Simulation summary

compound	symmetry	experiment	functional	magnetization M [μ_B/atom]
WCoBa2O6	Fm-3m, cubic	saturation moment per atom 0.21 μB (in a saturating field, 1.6 K, pulsed-field magnetization)	r2SCAN meta-GGA	0.30